Computed values

Ta3Ti (P4/mmm, tetragonal), neutral vacancy on the Ta sublattice (V_Ta) (next to 4 Ta and 4 Ti), supercell of 32 atoms, under titanium-rich conditions / BEEF-vdW (remark: doubtful: it includes the strain energy of another functional's geometry) / formation energy 2.5 eV
TaMo2VS8 (Pmm2, orthorhombic), Bi atom occupying a Mo lattice site (Bi_Mo) (site 2 of 2), site fraction 1/4 / OFR2 (remark: doubtful: the cells may be in different spin or electronic states, so their differences needn't come from the stated change) / D(E) averaged from about 0.4 eV below to about 0.4 eV above EF 0.427 states/eV per atom
BiSnSbTe4 (P2/m, monoclinic), free-standing 2D crystal, 2-layer / LAK (remark: doubtful: the k-points may have missed a band edge, or a crossing of bands) / CBM depth below vacuum 4.0 eV
Y3Au2Ag3 (P-62m), (10-10) surface, 6.4 Å film / TM (remark: doubtful: it includes the strain energy of another functional's geometry) / surface energy γ 1.6 J/m^2
K2HF (P4/mmm), Sr substituting for K (next to 4 F and 2 H), 1 in 16 / HSE06 / theoretical largest Eg near the Fermi energy 4.688 eV / theoretical energy of the lowest unoccupied state relative to the highest occupied state 0.000 eV
CrIrTlO6 (P312, trigonal) / GGA-PBEsol (remark: doubtful) / lattice parameter a 5.082 Å / c lattice constant 4.760 Å
InTi3S6 (R-3, rhombohedral), neutral Ti interstitial (Ti_i), calculated in a cell of 40 atoms / r2SCAN+D3(BJ) (remark: doubtful: it relaxed to a cell whose proportions differ from the given one's by over 8%) / D(E) averaged from about 0.4 eV below to about 0.4 eV above EF 0.481 states/eV per atom
GaY4AsS2 (P2/m, monoclinic), neutral vacancy on the As sublattice (V_As), calculated in a cell of 32 atoms / r²SCAN / D(E) averaged from about 0.4 eV below to about 0.4 eV above EF 0.332 states/eV per atom
AlMo2WN4 (11-20) surface (P3m1, trigonal), 4.4 Å slab / GGA-PBEsol / work function φ 3.9 eV
BaRhBiO6 (P312) / SevenNet-l3i5 (machine-learned potential) (remark: without LO-TO splitting) / maximum zone-center phonon frequency (no LO-TO splitting) 573 cm^-1
NbTa3C5 (Cm, monoclinic) / PET-OMat-S (machine-learned potential) / incompressibility 249 GPa
NiAs-type AlP, neutral Al-on-P antisite (Al_P), supercell of 72 atoms, under phosphorus-rich conditions / HSE06 (remark: doubtful: it includes the strain energy of another functional's geometry) / formation energy 3.3 eV
ZrTe2 (R-3m, rhombohedral) / r2SCAN+D3(BJ) / atomic volume 32 Å^3/atom
Ga2Sc2La (I4/mmm, tetragonal), Zr atom occupying a Sc lattice site (Zr_Sc), site fraction 1/10 / GGA-PBEsol / substitution energy 0.2 eV
MnRaN3 (Cmcm, orthorhombic), neutral Mn interstitial (Mn_i), 30-atom cell, μi = μi(pure element) / GGA-PBEsol / formation energy 2.6 eV
In5P3AsSb (Cm, monoclinic), neutral vacancy on the P sublattice (V_P) (site 3 of 3), calculated in a cell of 30 atoms / r²SCAN / mean outward NN displacement Δr around the defect -0.172 Å / largest host-atom relaxation distance 0.582 Å
TlRb2Br3 (001) surface (Immm, orthorhombic), 14.3 Å slab / HSE06 / theoretical minimum direct band gap 4.588 eV
Mo3VS6Se2 (Cm), neutral V-on-Mo antisite (next to 6 S), 24-atom cell, from the pure elements / MACE-MPA-0 (machine-learned potential) (remark: doubtful: it includes the strain energy of another functional's geometry) / formation energy -0.1 eV
Al2Ir3Mo (P4/mmm, tetragonal) / MACE-MPA-0 (machine-learned potential) / softest optical mode frequency at q = 0 (negative if unstable) 84.22 cm^-1
FeMnBaP2 (I-4m2, tetragonal) / LDA (remark: doubtful) / net magnetization 0.3 μ_B/atom
Pt5Co (Amm2, orthorhombic), Ni atom occupying a Pt lattice site (Ni_Pt) (site 3 of 5), site fraction 1/30 / GGA-PBEsol / substitution energy -0.2 eV
Co5Pt4, (110) film, about 11 Å thick ({100} on the underlying cubic axes), with Ni for the outermost Co / GGA-PBEsol / net magnetization 1.1 μ_B/atom
MoPt4 (I4/m), (100) surface, 9.3 Å film / r2SCAN+SOC / D(E) averaged from about 0.2 eV below to about 0.2 eV above EF 0.861 states/eV per atom
tetragonal BaO2 (100) surface (I4/mmm, tetragonal), 3.8 Å slab / HSE12 / theoretical minimum direct band gap 4.343 eV
ZnSiO3 (R3c, rhombohedral) / HSE06 / atomic volume 8 Å^3/atom; vs experimental value: ZnSiO3 (C2/c): volume = 11.05 Å³/atom (diffraction)
Ca4Sb2N (I4/mmm) / GGA-PBEsol / elastic stiffness coefficient c33 99.01 GPa / elastic stiffness coefficient c44 14.37 GPa / VRH Poisson's ratio 0.287 / polycrystalline longitudinal elastic wave velocity vl 4.628 km/s / isotropic aggregate VS 2.528 km/s / ΘD (elastic) 285.9 K
AlLa3O (Pm-3m, cubic), neutral vacancy on the La sublattice (V_La), 40-atom cell, μi = μi(pure element) / HSE06 (remark: doubtful: it includes the strain energy of another functional's geometry) / formation energy 1.6 eV
Zn11CaBa2 (Immm, orthorhombic) / GGA-PBEsol / atomic volume 21 Å^3/atom
PbGe2Br6 (R-3m) / HSE06 / theoretical largest Eg near the Fermi energy 2.872 eV / theoretical energy of the lowest unoccupied state relative to the highest occupied state 2.872 eV
Mo3Nb2Ta (P2/m, monoclinic) / MS-B86bl / D(E) averaged from about 0.4 eV below to about 0.4 eV above EF 0.715 states/eV per atom
Ta2ZrC (100) surface (Cmmm, orthorhombic), 4.8 Å slab / GGA-PBEsol / surface energy γ 2.4 J/m^2
LaBiO3 (R-3), (10-11) surface, 10.2 Å film / r²SCAN / ionization potential 5.8 eV